Calculated properties

## SrNb<sub>2</sub>O<sub>6</sub> (Pbcn, #60)
hybrid DFT (HSE06) results
computed lowest direct bandgap: 5.48 eV
mass density: 5.07 g/cm^3
energy relative to the most stable decomposition products: 10 meV per atom
lab value: SrNb2O6 (P21/c): band gap 4.18 eV (powder, UV-vis diffuse reflectance absorption edge); SrNb2O6 (monoclinic, P21/c): density 5.11 g/cm³ (298 K)

## LuSb3O9 (Cc)
hybrid DFT (HSE06) results
computed lowest direct bandgap: 3.05 eV

## MgVO<sub>3</sub> (P-1, #2)
hybrid DFT (HSE06) results
computed lowest direct bandgap: 3.04 eV

## Rb2Sr(SeO4)2 (R-3m)
hybrid DFT (HSE06) results
computed lowest direct bandgap: 6.07 eV

## RbLiZn3O4 (Cm)
hybrid DFT (HSE06) results
computed lowest direct bandgap: 3.43 eV

## Ra<sub>2</sub>IrO<sub>5</sub> (Pnma, #62)
hybrid DFT (HSE06) results
computed lowest direct bandgap: 1.99 eV

## Te-I
hybrid DFT (HSE06) results
computed lowest direct bandgap: 0.63 eV
computed band gap in the presence of spin-orbit coupling: 0.38 eV
lab value: band gap 0.33 eV (0 K)

## monoclinic K<sub>3</sub>YF<sub>6</sub>
hybrid DFT (HSE06) results
computed lowest direct bandgap: 8.97 eV

## Magnéli phase V<sub>5</sub>O<sub>9</sub>
hybrid DFT (HSE06) results
computed lowest direct bandgap: 1.57 eV
mass density: 4.67 g/cm^3
energy relative to the most stable decomposition products: 12 meV per atom
lab value: band gap 0.2 eV

## P3N3Br3F3 (Cmc21)
hybrid DFT (HSE06) results
computed lowest direct bandgap: 5.99 eV

## Mg<sub>2</sub>Cd<sub>2</sub>TeSe<sub>3</sub> (C2, #5)
hybrid DFT (HSE06) results
computed lowest direct bandgap: 2.34 eV

## BN (P6<sub>3</sub>/mmc, #194)
hybrid DFT (HSE06) results
computed lowest direct bandgap: 6.08 eV
lab value: BN (hexagonal layered, P63/mmc): smallest direct gap 6.36 eV (film, 300 K, photocurrent excitation spectroscopy)

## NaScTiO<sub>4</sub> (P2<sub>1</sub>, #4), spin-restricted
DFT (r2SCAN) results
computed lowest direct bandgap: 3.41 eV

## MgZn<sub>2</sub>P<sub>2</sub> (P-4m2, #115)
hybrid DFT (HSE06) results
computed lowest direct bandgap: 1.64 eV

## ThSe<sub>2</sub>Br<sub>2</sub> (P-1, #2)
hybrid DFT (HSE06) results
computed lowest direct bandgap: 2.82 eV

## Hf<sub>2</sub>ZrN<sub>4</sub> (Pnma, #62)
hybrid DFT (HSE06) results
computed lowest direct bandgap: 2.01 eV
mass density: 9.83 g/cm^3
energy relative to the most stable decomposition products: -5 meV per atom

## Ba<sub>4</sub>Ge<sub>3</sub>O<sub>10</sub> (Cmce, #64)
r2SCANh results
computed lowest direct bandgap: 5.20 eV
mass density: 6.406 g/cm^3
energy relative to the most stable decomposition products: 82 meV per atom

## Cu2TcI6 (R-3)
hybrid DFT (HSE06) results
computed lowest direct bandgap: 1.32 eV

## AlTa3O9 (C2/c)
hybrid DFT (HSE06) results
computed lowest direct bandgap: 5.06 eV
computed band gap in the presence of spin-orbit coupling: 4.96 eV

## Cs<sub>3</sub>CoI<sub>5</sub> (Pnma, #62)
r2SCAN+U+rVV10 results
computed lowest direct bandgap: 2.48 eV

## SiTe<sub>2</sub> (P2<sub>1</sub>/c, #14)
hybrid DFT (HSE06) results
computed lowest direct bandgap: 1.83 eV
computed band gap in the presence of spin-orbit coupling: 1.15 eV

## RbLiCdO<sub>2</sub> (C2/m, #12)
hybrid DFT (HSE06) results
computed lowest direct bandgap: 2.86 eV

## Li<sub>2</sub>MgGeO<sub>4</sub> (Pmn2<sub>1</sub>, #31)
hybrid DFT (HSE06) results
computed lowest direct bandgap: 5.85 eV
computed band gap in the presence of spin-orbit coupling: 5.84 eV
lab value: band gap 5.47 eV (orthorhombic Pmn2_1, powder, 300 K, diffuse reflectance spectroscopy)

## NaBeAsO<sub>4</sub> (I-4, #82)
r2SCANh results
computed lowest direct bandgap: 6.57 eV
mass density: 3.39 g/cm^3
energy relative to the most stable decomposition products: -67 meV per atom